First-principles data

| compound | space group | system | lab value | theory | remark | result |
|---|---|---|---|---|---|---|
| HfZrTi₄N₆ | C2/m | +2.4% strain along the [001] axis, no transverse cell relaxation | - | r2SCAN meta-GGA | - | DOS within ~0.4 eV of EF 0.385 states/eV per atom; strain energy 8.685 meV atom⁻¹; axial stress under uniaxial loading (tensile positive) 11.04 GPa |
| HfPtSe₄ | P2/m | - | - | rVV10 | - | V/N 24.1 Å³/atom |
| PbAl₂SnO₆ | P4/mmm | - | - | MACE-MPA-0 (machine-learned potential) | without LO-TO splitting | highest Γ-point phonon frequency 679 cm⁻¹ |
| MgZnSc₄O₈ | F4̄3m | - | - | DFT (PBE) | - | electron effective mass 0.58 m₀ |
| GaSe | - | two-dimensional crystal | - | DFT (PBEsol) | - | electron affinity 3.78 eV |
| TaNbO₅ | P2/m | ε_biax = +2.25% in the (001) plane | - | HSE06@PBE | - | theoretical electronic band gap 4.28 eV |
| In2GaAlO6 | Cm | - | - | MACE-MPA-0 (machine-learned potential) | - | wavenumber of the lowest-lying optical phonon at the Brillouin zone centre (negative if imaginary) 63.30 cm⁻¹ |
| wurtzite GaN | - | - | shear modulus 123 GPa (isotropic average of measured elastic constants), Young's modulus 295 GPa (nanoindentation), C11 374 GPa (wurtzite), C12 145 GPa (single crystal, 300 K), C13 106 GPa (wurtzite), C33 379 GPa (wurtzite) | GFN1-xTB (tight binding) | - | modulus of rigidity (Hill average) 52.92 GPa; VRH Young's modulus 134.5 GPa; C11 175.8 GPa; C12 64.52 GPa; C13 49.44 GPa; C33 201.1 GPa |
| MoTiTe₄ | P6̄m2 | - | - | DFT-LDA | - | theoretical electronic band gap 0.00 eV |
| In3Al5N8 | P3m1 | +1.5% uniaxial strain along [0001] | - | GLLB-SC | - | theoretical electronic band gap 1.08 eV |
| BaNi₄Sb₆ | C2/c | - | - | DFT (PBE) | - | maximum local spin moment 0.000 μ_B |
| CsO | Immm | - | - | DFT (PBEsol) | - | wavenumber of the lowest-lying optical phonon at the Brillouin zone centre (negative if imaginary) 69.69 cm⁻¹; average electronic part of the relative permittivity 3.289; orientationally averaged refractive index in the long-wavelength limit 1.814 |
| LiBiS₂ | P4/mmm | ε_biax = +1.5% in the (001) plane | - | DFT (PBEsol) | - | strain energy 4.576 meV atom⁻¹; half-trace of the in-plane stress tensor (compression negative) 2.217 GPa |
| cubic AlP | - | ε_biax = +1.2% in the (110) plane | - | GFN1-xTB (tight binding) | - | V/N 21.9 Å³/atom |
| LiAlH₄ | P4̄3m | ε_biax = -0.75% in the (110) plane | - | HSE06@PBE | - | theoretical Eg (direct) 6.517 eV |
| Na₃AsS₃ | R3c | - | - | DFT (PBEsol) | - | enthalpy of formation -0.85 eV atom⁻¹ |
| Ca₃MgCrO₆ | C2/c | - | - | PBE+U | - | enthalpy of formation -2.95 eV atom⁻¹ |
| LaBiGa2O6 | P4/mmm | at 5 GPa | - | DFT (PBE) | - | relative change in volume ΔV/V0 -2.683 % |
| Zn3GaAlO6 | R3m | - | - | DFT (PBEsol) | - | enthalpy of formation -1.89 eV atom⁻¹ |
| AgSbBr₄ | P2/m | external pressure of 1 GPa | - | PET-OMat-S (machine-learned potential) | - | V/N 31.3 Å³/atom |
| RuCoNi₂Si₈ | R3m | external pressure of 6 GPa | - | GFN1-xTB (tight binding) | - | V/N 14.3 Å³/atom |
| B11 ZrAg | P4/nmm | - | volume 19.85 Å³/atom (diffraction) | DFT (PBEsol) | - | V/N 19.4 Å³/atom |
| Zr₂PtNiSi₄ | Pm | - | - | revPBE | doubtful: it includes the strain energy of another functional's geometry | enthalpy of formation -0.64 eV atom⁻¹ |
| MoRu2Co | P4/mmm | - | - | DFT (PBE) | - | DOS within ~0.2 eV of EF 0.888 states/eV per atom; average vF 3.920 10⁵ m/s; modulus of rigidity (Hill average) 156.5 GPa; VRH Young's modulus 396.8 GPa; C11 433.6 GPa; C12 192.9 GPa |
| FeNbS₄ | P6̄m2 | - | - | rev-vdW-DF2 | - | lattice parameter a 3.245 Å; lattice constant c 11.56 Å; density 4.362 g/cm3; average nearest-neighbor distance 2.375 Å; shortest S nearest-neighbour distance 2.290 Å; distance from S to its farthest first-shell neighbor 2.460 Å |
| FeCo₃PdNi₃ | P4̄m2 | -2.4% uniaxial deformation along [001] | - | DFT (PBEsol) | - | DOS within ~0.2 eV of EF 1.117 states/eV per atom; spin polarization near EF -68.44 %; maximum local spin moment 2.571 μ_B |
| A15 Zr₃Au | - | ε_biax = +2% in the (110) plane | unstrained Zr3Au (Pm-3n): volume 20.64 Å³/atom (diffraction) | PET-OMat-S (machine-learned potential) | - | V/N 21.6 Å³/atom |
| LiBaAs | P6̄m2 | ε_biax = +2.4% in the (0001) plane | - | DFT (PBE) | - | V/N 28.7 Å³/atom |
| HfZrS₄ | P3̄m1 | - | - | GW (G₀W₀@PBE) | - | theoretical electronic band gap 1.54 eV |
| Au₅Bi | R32 | - | - | DFT (PBE) | - | theoretical electronic band gap 0.00 eV |
| CoZnO₂ | R3̄m | relaxed from C2/m | - | DFT (PBEsol) | - | density 6.902 g/cm3; average nearest-neighbor distance 2.110 Å; lattice parameter a 2.931 Å; lattice constant c 15.17 Å; shortest distance between cobalt and a neighbouring atom 2.115 Å |
| TiSiO₄ | Cmmm | - | - | DFT (PBEsol) | - | direction-averaged hole mass mh (harmonic mean) 1.772 m₀; modulus of rigidity (Hill average) 149.6 GPa; VRH Young's modulus 375.8 GPa; Voigt-Reuss-Hill Poisson ratio ν_VRH 0.256; speed of sound (longitudinal, polycrystalline) 10.36 km/s |